Calculated properties

GaInSc2Se6 (No. 146)
functional: PBEsol
remark: doubtful: two programs disagree under PBEsol
conduction-band effective mass: 0.23 mₑ

Fe5B2Si (I4/mcm), -2.4% biaxial strain in the (001) plane
functional: PBE
a: 5.375 Å
c: 10.57 Å
density ρ: 7.157 g/cc
mean nearest-neighbor separation: 2.082 Å
shortest Si–X distance (X in the first shell): 2.334 Å
longest Si bond length in the first coordination shell: 2.642 Å
experimental value: unstrained Fe5B2Si (Cr5B3 type, I4/mcm): a = 5.54, c = 10.32 Å

A15 AuTi3, +1.6% biaxial strain parallel to (001)
functional: PET-MAD-S 1.6 (machine-learned potential)
lowest zone-center optical phonon frequency (negative if imaginary): 95.38 cm-1

AlN, +2% axial strain in the [0001] direction
functional: MEAM (force field)
average volume per atom: 10.5 Å^3/atom
experimental value: unstrained AlN (P63mc): volume 10.43 Å³/atom (diffraction)

ordered W0.5Mo0.5 (No. 65), +1.5% equibiaxial strain in (010), other strain components zero
functional: PW91
remark: doubtful
strain energy Es: 13.68 meV atom⁻¹

FePd2Pt (No. 47), -1.6% axial strain in the [010] direction
functional: SevenNet-l3i5 (machine-learned potential)
strain energy Es: 1.966 meV atom⁻¹
σ_uniaxial (tensile > 0): -2.678 GPa

AgH8Li3N4 (No. 82), +3% equibiaxial strain in (001), other strain components zero
functional: revPBE
hole eff. mass (directional harmonic avg.): 2.767 mₑ

Ag2NbO6Ta (No. 146), +1.5% biaxial strain parallel to (0001)
functional: PBEsol
strain energy Es: 3.712 meV atom⁻¹
mean in-plane stress σ∥ (positive = tensile): 3.356 GPa

CdCu5O6 (No. 8)
functional: LDA
remark: doubtful
formation energy from the elements: -0.74 eV per atom

AuNa3O (No. 221)
functional: PBEsol
remark: without LO-TO splitting
highest optical phonon frequency at Γ: 370 cm-1

V3FeO4F4 (Ama2)
functional: PBE+U
average volume per atom: 11.6 Å^3/atom

GeS (No. 160)
functional: LDA
a: 3.736 Å
c: 9.364 Å
density ρ: 4.607 g/cc
mean nearest-neighbor separation: 2.546 Å
shortest S–X distance (X in the first shell): 2.546 Å
longest S bond length in the first coordination shell: 2.789 Å
experimental value: GeS (amorphous): density 3.31 g/cm³ (freshly precipitated powder)

Li2NbO6V (No. 146)
functional: PBE
computed bandgap: 2.61 eV

L10 MnPd (No. 123)
functional: PBEsol
remark: not the ground state
magnetization M: 2.19 μB/atom

cubic BaSnO3 (Pm-3m)
functional: GW (G0W0 from PBE)
computed bandgap: 2.01 eV
experimental value: band gap 3.1 eV (perovskite)

FeMnPt6 (No. 123), +1% biaxial strain parallel to (100)
functional: PBEsol
magnetization M: 1.08 μB/atom

Si2Th (No. 139)
functional: LDA
average volume per atom: 19.6 Å^3/atom
experimental value: Si2Th (P6/mmm): volume 20.38 Å³/atom (diffraction)

stannite Cu2HgSiTe4 (No. 121), -3.6% equibiaxial strain in (001), other strain components zero
functional: PBEsol
remark: without LO-TO splitting
highest optical phonon frequency at Γ: 389 cm-1

cubic PbTiO3 (Pm-3m), at 8 GPa
functional: PBE
a: 3.912 Å
density ρ: 8.408 g/cc
mean nearest-neighbor separation: 2.118 Å
shortest Pb–X distance (X in the first shell): 2.766 Å
longest Pb bond length in the first coordination shell: 2.766 Å
relative volume change: -4.149 %
experimental value: PbTiO3 (cubic, Pm-3m) at ambient pressure: a = 3.97 Å; PbTiO3 (tetragonal, P4mm) at ambient pressure: density 7.999 g/cm³ (single crystal)

MoSi6W2 (No. 21), +3% biaxial strain parallel to (001)
functional: PBEsol
remark: without LO-TO splitting
highest optical phonon frequency at Γ: 423 cm-1

AgNi (No. 166)
functional: EAM (force field)
lowest zone-center optical phonon frequency (negative if imaginary): 94.12 cm-1

Mo2Rh2Cu (I4mm)
functional: PBE
density ρ: 10.71 g/cc
mean nearest-neighbor separation: 2.688 Å
a: 2.759 Å
c: 18.79 Å
average distance from the Rh site to its 12 nearest neighbors: 2.728 Å

EuLiPb3Sr (No. 69)
functional: PBE+U
formation energy from the elements: -0.39 eV per atom

F4K2Pd (No. 123)
functional: HSE06@PBE
computed direct gap Eg,dir: 3.377 eV

Al2GaIn3Sb6 (No. 115), +2% biaxial strain parallel to (001)
functional: PBEsol
εzz (z normal to the (001) plane): -2.204 %

orthorhombic KNbO3, +2% axial strain in the [100] direction
functional: PBE
lowest zone-center optical phonon frequency (negative if imaginary): -216.6 cm-1
mean electronic dielectric constant ε∞: 5.356
experimental value: unstrained KNbO3 (Amm2): electronic permittivity 4.69

Co2AgAl3 (Cm), at 1.5 GPa
functional: SevenNet-0 (machine-learned potential)
average volume per atom: 13.5 Å^3/atom

ZrWGe2Si2 (Amm2)
functional: PBE
average volume per atom: 15.9 Å^3/atom

As4Ga3In3N2 (No. 6)
functional: PBEsol
formation energy from the elements: -0.09 eV per atom

GeS2, sheet, -1.5% uniaxial strain in its plane, at right angles to a shortest lattice vector
functional: HSE06@PBE
electron affinity (EA): 3.62 eV

Ge2SSe3Sn2 (No. 166), +2.4% biaxial strain parallel to (0001)
functional: SCAN
strain energy Es: 7.857 meV atom⁻¹
mean in-plane stress σ∥ (positive = tensile): 2.189 GPa

B4CoFe2Ni (No. 6), +1% biaxial strain parallel to (001)
functional: PET-OMat-S (machine-learned potential)
average volume per atom: 8.0 Å^3/atom